Calculations on Cu2BeSnTe4 in I-4, No. 82 with Boltzmann equation in r2SCAN yield a relative coherence contribution to the lattice thermal conductivity at 300 K (BTE, r2SCAN) of 0.66 %, a κL anisotropy (max/min) at 300 K from the r²SCAN phonon BTE of 1.13, a lowest principal lattice thermal conductivity at 300 K from the phonon Boltzmann equation with r2SCAN force constants of 7.74 W m⁻¹ K⁻¹, a mean relative spectral width of the phonon modes at 300 K from Boltzmann transport theory at the r²SCAN level of 1.10 % and an avg. lattice thermal conductivity (LTC) at 300 K with the r2SCAN meta-GGA of 8.4 W m⁻¹ K⁻¹.

Calculations on GeTe2 in I-42d with Boltzmann equation in r2SCAN+rVV10 yield a relative coherence contribution to the lattice thermal conductivity at 300 K (BTE, r2SCAN) of 4.69 %, a κL anisotropy (max/min) at 300 K from the r²SCAN phonon BTE of 1.70, a lowest principal lattice thermal conductivity at 300 K from the phonon Boltzmann equation with r2SCAN force constants of 1.04 W m⁻¹ K⁻¹, a mean relative spectral width of the phonon modes at 300 K from Boltzmann transport theory at the r²SCAN level of 1.60 % and a lattice thermal conductivity (κxx + κyy + κzz)/3 at 300 K (r2SCAN, BTE) of 1.28 W m⁻¹ K⁻¹.

With Boltzmann equation in r2SCAN, we obtain for Mg4ZnSe5 in R3m, No. 160 a relative coherence contribution to the lattice thermal conductivity at 300 K (BTE, r2SCAN) of 0.92 %, a κL anisotropy (max/min) at 300 K from the r²SCAN phonon BTE of 1.41, a lowest principal lattice thermal conductivity at 300 K from the phonon Boltzmann equation with r2SCAN force constants of 11.01 W m⁻¹ K⁻¹, a mean relative spectral width of the phonon modes at 300 K from Boltzmann transport theory at the r²SCAN level of 0.81 % and an avg. lattice thermal conductivity (LTC) at 300 K with the r2SCAN meta-GGA of 14.0 W m⁻¹ K⁻¹.

Calculations on β-NaVO3 in Pnma with Boltzmann equation in r2SCAN yield a relative coherence contribution to the lattice thermal conductivity at 300 K (BTE, r2SCAN) of 19.23 %, a κL anisotropy (max/min) at 300 K from the r²SCAN phonon BTE of 4.16, a lowest directional κL at 300 K (r2SCAN) of 0.95 W m⁻¹ K⁻¹, a mean relative spectral width of the phonon modes at 300 K from Boltzmann transport theory at the r²SCAN level of 5.25 % and a lattice thermal conductivity (κxx + κyy + κzz)/3 at 300 K (r2SCAN, BTE) of 2.05 W m⁻¹ K⁻¹.

With Boltzmann equation in r2SCAN, we obtain for KMgAs in P4/nmm, No. 129 a relative coherence contribution to the lattice thermal conductivity at 300 K (BTE, r2SCAN) of 1.82 %, a κL anisotropy (max/min) at 300 K from the r²SCAN phonon BTE of 3.05, a lowest directional κL at 300 K (r2SCAN) of 1.90 W m⁻¹ K⁻¹, a mean relative spectral width of the phonon modes at 300 K from Boltzmann transport theory at the r²SCAN level of 1.39 % and a lattice thermal conductivity (κxx + κyy + κzz)/3 at 300 K (r2SCAN, BTE) of 4.49 W m⁻¹ K⁻¹.

Calculations on Ca4Bi2O9 in P-3c1, No. 165 with Boltzmann equation in r2SCAN yield a relative coherence contribution to the lattice thermal conductivity at 300 K (BTE, r2SCAN) of 6.85 %, a κL anisotropy (max/min) at 300 K from the r²SCAN phonon BTE of 1.17, a lowest directional κL at 300 K (r2SCAN) of 5.20 W m⁻¹ K⁻¹, a mean relative spectral width of the phonon modes at 300 K from Boltzmann transport theory at the r²SCAN level of 1.82 % and a lattice thermal conductivity (κxx + κyy + κzz)/3 at 300 K (r2SCAN, BTE) of 5.77 W m⁻¹ K⁻¹.

Calculations on K2MgS2 in Ibam, No. 72 with Boltzmann equation in r2SCAN yield a relative coherence contribution to the lattice thermal conductivity at 300 K (BTE, r2SCAN) of 13.06 %, a κL anisotropy (max/min) at 300 K from the r²SCAN phonon BTE of 1.98, a lowest directional κL at 300 K (r2SCAN) of 1.16 W m⁻¹ K⁻¹, a mean relative spectral width of the phonon modes at 300 K from Boltzmann transport theory at the r²SCAN level of 3.65 % and a lattice thermal conductivity (κxx + κyy + κzz)/3 at 300 K (r2SCAN, BTE) of 1.64 W m⁻¹ K⁻¹.

Calculations on Li2MgGeO4 in Pc with Boltzmann equation in r2SCAN yield a relative coherence contribution to the lattice thermal conductivity at 300 K (BTE, r2SCAN) of 2.31 %, a κL anisotropy (max/min) at 300 K from the r²SCAN phonon BTE of 1.26, a lowest principal lattice thermal conductivity at 300 K from the phonon Boltzmann equation with r2SCAN force constants of 13.69 W m⁻¹ K⁻¹, a mean relative spectral width of the phonon modes at 300 K from Boltzmann transport theory at the r²SCAN level of 1.00 % and a lattice thermal conductivity (κxx + κyy + κzz)/3 at 300 K (r2SCAN, BTE) of 15.08 W m⁻¹ K⁻¹.

With Boltzmann equation in r2SCAN, we obtain for Zn3Ti2O7 in Cmc2_1, No. 36 a relative coherence contribution to the lattice thermal conductivity at 300 K (BTE, r2SCAN) of 32.90 %, a κL anisotropy (max/min) at 300 K from the r²SCAN phonon BTE of 1.13, a lowest directional κL at 300 K (r2SCAN) of 2.70 W m⁻¹ K⁻¹, a mean relative spectral width of the phonon modes at 300 K from Boltzmann transport theory at the r²SCAN level of 4.82 % and a lattice thermal conductivity (κxx + κyy + κzz)/3 at 300 K (r2SCAN, BTE) of 2.90 W m⁻¹ K⁻¹.

Experimentally, GeSe (Pnma) has a thermal conductivity of 2.5 W/(m K) (300 K). Calculations on orthorhombic germanium selenide with Boltzmann equation in r2SCAN+D4 yield a relative coherence contribution to the lattice thermal conductivity at 300 K (BTE, r2SCAN) of 2.00 %, a lattice thermal conductivity (κxx + κyy + κzz)/3 at 300 K (r2SCAN, BTE) of 4.88 W m⁻¹ K⁻¹, an average frequency-normalised phonon broadening at 300 K from r2SCAN including dispersion interactions of 0.9 %, a lowest principal lattice thermal conductivity at 300 K from the phonon Boltzmann equation with r2SCAN force constants of 1.46 W m⁻¹ K⁻¹ and a r2SCAN+rVV10 anisotropy ratio (max/min) of the lattice thermal conductivity at 300 K of 6.44.

Calculations on CaCo2O4 in Pnma, No. 62 with Boltzmann equation in r2SCAN yield a relative coherence contribution to the lattice thermal conductivity at 300 K (BTE, r2SCAN) of 1.52 %, a κL anisotropy (max/min) at 300 K from the r²SCAN phonon BTE of 2.71, a lowest principal lattice thermal conductivity at 300 K from the phonon Boltzmann equation with r2SCAN force constants of 18.23 W m⁻¹ K⁻¹, a mean relative spectral width of the phonon modes at 300 K from Boltzmann transport theory at the r²SCAN level of 0.56 % and an avg. lattice thermal conductivity (LTC) at 300 K with the r2SCAN meta-GGA of 28.91 W m⁻¹ K⁻¹.

Calculations on PbGeTe2 in Pm, No. 6 with Boltzmann equation in r2SCAN+rVV10 yield a relative coherence contribution to the lattice thermal conductivity at 300 K (BTE, r2SCAN) of 4.36 %, a κL anisotropy (max/min) at 300 K from the r²SCAN phonon BTE of 1.68, a lowest principal lattice thermal conductivity at 300 K from the phonon Boltzmann equation with r2SCAN force constants of 1.34 W m⁻¹ K⁻¹, a mean relative spectral width of the phonon modes at 300 K from Boltzmann transport theory at the r²SCAN level of 3.07 % and a direction-averaged lattice thermal conductivity κL at 300 K from dispersion-corrected r2SCAN of 1.75 W m⁻¹ K⁻¹.

Calculations on Cu2GaBS4 in I-4, No. 82 with Boltzmann equation in r2SCAN yield a relative coherence contribution to the lattice thermal conductivity at 300 K (BTE, r2SCAN) of 1.73 %, a κL anisotropy (max/min) at 300 K from the r²SCAN phonon BTE of 1.06, a lowest principal lattice thermal conductivity at 300 K from the phonon Boltzmann equation with r2SCAN force constants of 6.73 W m⁻¹ K⁻¹, a mean relative spectral width of the phonon modes at 300 K from Boltzmann transport theory at the r²SCAN level of 1.94 % and an avg. lattice thermal conductivity (LTC) at 300 K with the r2SCAN meta-GGA of 6.87 W m⁻¹ K⁻¹.

Experimentally, As2Se3 (phase not stated) has a thermal conductivity of 1.4 W/(m K) (298 K). With Boltzmann equation in r2SCAN+rVV10, we obtain for arsenic triselenide (As2Se3) in P2_1/c, No. 14 (remark: relaxed again to a volume 10% larger than its try's) a relative coherence contribution to the lattice thermal conductivity at 300 K (BTE, r2SCAN) of 4.44 %, a κL anisotropy (max/min) at 300 K from the r²SCAN phonon BTE of 4.71, a smallest principal value of the lattice thermal conductivity tensor at 300 K from r²SCAN with van der Waals interactions of 0.69 W m⁻¹ K⁻¹, an average frequency-normalised phonon broadening at 300 K from r2SCAN including dispersion interactions of 1.2 % and a lattice thermal conductivity (κxx + κyy + κzz)/3 at 300 K (r2SCAN, BTE) of 1.90 W m⁻¹ K⁻¹.

With Boltzmann equation in r2SCAN, we obtain for La3Ga5ZrO14 in P321 a relative coherence contribution to the lattice thermal conductivity at 300 K (BTE, r2SCAN) of 40.24 %, a κL anisotropy (max/min) at 300 K from the r²SCAN phonon BTE of 1.45, a lowest directional κL at 300 K (r2SCAN) of 1.19 W m⁻¹ K⁻¹, a mean relative spectral width of the phonon modes at 300 K from Boltzmann transport theory at the r²SCAN level of 3.65 % and a lattice thermal conductivity (κxx + κyy + κzz)/3 at 300 K (r2SCAN, BTE) of 1.37 W m⁻¹ K⁻¹.

With Boltzmann equation in r2SCAN+rVV10, we obtain for LaTeCl in P4/nmm a relative coherence contribution to the lattice thermal conductivity at 300 K (BTE, r2SCAN) of 3.00 %, a κL anisotropy (max/min) at 300 K from the r²SCAN phonon BTE of 1.32, a lowest principal lattice thermal conductivity at 300 K from the phonon Boltzmann equation with r2SCAN force constants of 3.47 W m⁻¹ K⁻¹, a mean relative spectral width of the phonon modes at 300 K from Boltzmann transport theory at the r²SCAN level of 1.60 % and a lattice thermal conductivity (κxx + κyy + κzz)/3 at 300 K (r2SCAN, BTE) of 4.22 W m⁻¹ K⁻¹.

With Boltzmann equation in r2SCAN+D4, we obtain for Ge4SeS3 in P-1, No. 2 a relative coherence contribution to the lattice thermal conductivity at 300 K (BTE, r2SCAN) of 4.00 %, a lattice thermal conductivity (κxx + κyy + κzz)/3 at 300 K (r2SCAN, BTE) of 3.98 W m⁻¹ K⁻¹, an average frequency-normalised phonon broadening at 300 K from r2SCAN including dispersion interactions of 1.2 %, a lowest principal lattice thermal conductivity at 300 K from the phonon Boltzmann equation with r2SCAN force constants of 1.12 W m⁻¹ K⁻¹ and a r2SCAN+rVV10 anisotropy ratio (max/min) of the lattice thermal conductivity at 300 K of 6.7.

Calculations on BiInTe in Pnma, No. 62 with Boltzmann equation in r2SCAN+rVV10 yield a relative coherence contribution to the lattice thermal conductivity at 300 K (BTE, r2SCAN) of 1.76 %, a κL anisotropy (max/min) at 300 K from the r²SCAN phonon BTE of 3.66, a lowest principal lattice thermal conductivity at 300 K from the phonon Boltzmann equation with r2SCAN force constants of 1.15 W m⁻¹ K⁻¹, a mean relative spectral width of the phonon modes at 300 K from Boltzmann transport theory at the r²SCAN level of 1.03 % and a lattice thermal conductivity (κxx + κyy + κzz)/3 at 300 K (r2SCAN, BTE) of 2.40 W m⁻¹ K⁻¹.

Calculations on calcium selenite (CaSeO3) in P2_1/c, No. 14 with Boltzmann equation in r2SCAN yield a relative coherence contribution to the lattice thermal conductivity at 300 K (BTE, r2SCAN) of 13.06 %, a κL anisotropy (max/min) at 300 K from the r²SCAN phonon BTE of 1.59, a lowest directional κL at 300 K (r2SCAN) of 2.13 W m⁻¹ K⁻¹, a mean relative spectral width of the phonon modes at 300 K from Boltzmann transport theory at the r²SCAN level of 2.63 % and a lattice thermal conductivity (κxx + κyy + κzz)/3 at 300 K (r2SCAN, BTE) of 2.92 W m⁻¹ K⁻¹.

With Boltzmann equation in r2SCAN+rVV10, we obtain for CdAlBiTe in R3m, No. 160 a relative coherence contribution to the lattice thermal conductivity at 300 K (BTE, r2SCAN) of 0.64 %, a κL anisotropy (max/min) at 300 K from the r²SCAN phonon BTE of 1.13, a lowest principal lattice thermal conductivity at 300 K from the phonon Boltzmann equation with r2SCAN force constants of 5.76 W m⁻¹ K⁻¹, a mean relative spectral width of the phonon modes at 300 K from Boltzmann transport theory at the r²SCAN level of 1.13 % and a direction-averaged lattice thermal conductivity κL at 300 K from dispersion-corrected r2SCAN of 6.25 W m⁻¹ K⁻¹.

Calculations on Ca2AsBr in R-3m, No. 166 with Boltzmann equation in r2SCAN+rVV10 yield a relative coherence contribution to the lattice thermal conductivity at 300 K (BTE, r2SCAN) of 4.87 %, a r2SCAN+rVV10 anisotropy ratio (max/min) of the lattice thermal conductivity at 300 K of 1.47, a smallest principal value of the lattice thermal conductivity tensor at 300 K from r²SCAN with van der Waals interactions of 1.58 W m⁻¹ K⁻¹, an average frequency-normalised phonon broadening at 300 K from r2SCAN including dispersion interactions of 2.8 % and a lattice thermal conductivity (κxx + κyy + κzz)/3 at 300 K (r2SCAN, BTE) of 2.07 W m⁻¹ K⁻¹.

With Boltzmann equation in r2SCAN, we obtain for layered perovskite lanthanum dititanate in P2_1, No. 4 a relative coherence contribution to the lattice thermal conductivity at 300 K (BTE, r2SCAN) of 46.09 %, a κL anisotropy (max/min) at 300 K from the r²SCAN phonon BTE of 2.23, a lowest principal lattice thermal conductivity at 300 K from the phonon Boltzmann equation with r2SCAN force constants of 1.07 W m⁻¹ K⁻¹, a mean relative spectral width of the phonon modes at 300 K from Boltzmann transport theory at the r²SCAN level of 3.63 % and an avg. lattice thermal conductivity (LTC) at 300 K with the r2SCAN meta-GGA of 1.87 W m⁻¹ K⁻¹.

Calculations on Mg2HgCdSe4 in I-42m, No. 121 with Boltzmann equation in r2SCAN+rVV10 yield a relative coherence contribution to the lattice thermal conductivity at 300 K (BTE, r2SCAN) of 5.80 %, a κL anisotropy (max/min) at 300 K from the r²SCAN phonon BTE of 1.72, a lowest principal lattice thermal conductivity at 300 K from the phonon Boltzmann equation with r2SCAN force constants of 1.28 W m⁻¹ K⁻¹, a mean relative spectral width of the phonon modes at 300 K from Boltzmann transport theory at the r²SCAN level of 2.54 % and a lattice thermal conductivity (κxx + κyy + κzz)/3 at 300 K (r2SCAN, BTE) of 1.90 W m⁻¹ K⁻¹.

Calculations on In2BiP in I-42d, No. 122 with Boltzmann equation in r2SCAN yield a relative coherence contribution to the lattice thermal conductivity at 300 K (BTE, r2SCAN) of 1.15 % and a mean relative spectral width of the phonon modes at 300 K from Boltzmann transport theory at the r²SCAN level of 0.74 %.